Simulation summary

SevenNet-0 (machine-learned potential) run on Nb₂CTi (R3̄m) finished: energy of formation = -0.40 eV per atom
PBE run on Cd2ZnS2Se (Imm2), -0.8% biaxial strain in the (010) plane (remark: doubtful) finished: mean electronic relative permittivity = 6.745, long-wavelength refractive index (mean over directions) = 2.597
MACE-MPA-0 (machine-learned potential) run on CsH2AsO4 (P21/m), +1% uniaxial strain along [100] finished: energy relative to the unstrained cell = 0.306 meV/atom, uniaxial stress, positive in tension = 0.583 GPa
WC run on CdSn5O6 (Cm) (remark: doubtful: it includes the strain energy of another functional's geometry) finished: energy of formation = -1.24 eV per atom
PBEsol run on Ta₃SnS₆ (P6₃/mcm), (112̄0) plane strained biaxially by +1% finished: density of states within about 0.4 eV of the Fermi level = 0.261 states/eV per atom, energy relative to the unstrained cell = 1.830 meV/atom, mean in-plane stress, positive in tension = 1.498 GPa
PET-MAD-S 1.6 (machine-learned potential) run on Zr₂Ti₃N₅ (I4/mmm), (001) plane strained biaxially by -0.75% finished: energy relative to the unstrained cell = 2.225 meV/atom, mean in-plane stress, positive in tension = -4.510 GPa
PET-OMat-S+D3(BJ) (machine-learned potential) run on Janus SnSSe finished: volume = 24.3 Å³ per atom
r2SCAN run on Cs₄CdNi₃F₁₂ (R3̄m), (0001) plane strained biaxially by +3.6% finished: lattice constant a = 6.428 Å, lattice constant c = 29.22 Å, density = 4.994 g/cm³, mean distance to the nearest neighbour = 2.257 Å, shortest distance from Cd to its first shell of neighbours = 2.287 Å, longest distance from Cd to its first shell of neighbours = 2.287 Å [observed: unstrained Cs4CdNi3F12 (R-3m): a = 6.21, c = 30 Å (diffraction)]